1. SrGa$_{4}$O$_{7}$ (C2/c, no. 15), +1.5% [010] uniaxial strain: CHGNet 0.3.0 (machine-learned potential) average volume per atom 14.8 Å³/atom [observed: unstrained SrGa4O7 (C2/c): volume = 14.11 Å³/atom (diffraction)]
2. NbBSe (R$\bar{3}$m, no. 166), +0.75% [1$\bar{1}$00] uniaxial strain: HSE06+D3(BJ) theoretical bandgap energy 0.00 eV
3. Na4AgI5 (Immm): DFT-r2SCAN average volume per atom 32.6 Å³/atom
4. CuGa2AsS2 (I-4m2), +2% uniaxial strain along [100]: rSCAN theoretical E$_{g}$ (direct) 0.225 eV
5. MgHfN$_{2}$ (R$\bar{3}$m, no. 166), under 7.5 GPa: SCAN0 average volume per atom 10.6 Å³/atom
6. ordered Mo$_{0.5}$W$_{0.5}$TiSi$_{2}$ (Pmm2, no. 25): HISS near-Fermi-level density of states (DOS, window half-width ≈ 0.2 eV) 0.364 states/eV per atom
7. In$_{2}$BNP$_{2}$ (Cm, no. 8): rVV10 (remark: doubtful: it includes the strain energy of another functional's geometry) E$_{f}$ -0.05 eV/atom
8. ordered Ta$_{0.5}$Nb$_{0.5}$Si$_{2}$ (Cm, no. 8): HISS near-Fermi-level density of states (DOS, window half-width ≈ 0.2 eV) 0.454 states/eV per atom
9. TiNb$_{2}$Al$_{2}$ (P4/mbm, no. 127), in the unit cell of TiMo$_{2}$Al$_{2}$: AM05 theoretical bandgap energy 0.00 eV
10. Ga4NP2As (Pmm2): DFT-HSE06 theoretical E$_{g}$ (direct) 0.947 eV
11. ordered Cs$_{0.5}$Rb$_{0.5}$LuO$_{2}$ (P$\bar{6}$m2, no. 187): AM05 effective mass of electrons 0.50 m₀
12. Si2Ge3C (Imm2), +2.25% shear strain between [010] and [100]: DFT-HSE06 (remark: doubtful) theoretical E$_{g}$ (direct) 0.636 eV
13. ordered Ba$_{0.5}$Ca$_{0.5}$Te (R3m, no. 160): DFT-r2SCAN a 4.657 Å, lattice parameter c 24.29 Å, density 4.724 g cm⁻³, mean NN distance 3.296 Å
14. In3Al3P5As (P3m1): DFT-r2SCAN hole effective mass (harmonic mean over directions) 0.307 m₀
15. Sc$_{4}$Au$_{3}$Al (R$\bar{3}$m, no. 166), under 3 GPa: DFT-HSE06 average volume per atom 19.0 Å³/atom
16. RbK3Br4F4 (Amm2): DFT-r2SCAN density 3.362 g cm⁻³, mean NN distance 2.501 Å, a 5.512 Å, lattice parameter b 5.513 Å, lattice parameter c 19.45 Å, average nearest-neighbor distance around K (CN = 5) 2.733 Å
17. Ge$_{4}$RuP$_{4}$ (P1, no. 1), (001)-plane biaxial strain: +3%: DFT-HSE06 (remark: without LO-TO splitting) top zone-centre optical mode 411 cm^-1
18. ZrPtNiCu (Pmmm, no. 47): SevenNet-0 (machine-learned potential) B$_{0}$ 152 GPa
19. MgIn$_{2}$S$_{4}$ (I$\bar{4}$, no. 82): PET-MAD-S 1.6 (machine-learned potential) B$_{0}$ 33 GPa
20. SrSnS$_{2}$ (Cm, no. 8): DFT-PBEsol (remark: doubtful: the gap is so narrow that the bands may be inverted) effective mass of electrons 0.14 m₀
21. CsZn4P2As (P4/mmm): MGGAC effective mass of electrons 0.25 m₀
22. YScSb (P4/nmm): MACE-MPA-0 (machine-learned potential) average volume per atom 25.9 Å³/atom
23. MnGa (Cmcm, no. 63): DFT-PBEsol lowest optical phonon frequency at Γ (imaginary shown as negative) 71.05 cm^-1
24. Sc$_{2}$BiSe (R$\bar{3}$m, no. 166), in the unit cell of In$_{2}$BiSe: DFT-HSE06 theoretical bandgap energy 0.00 eV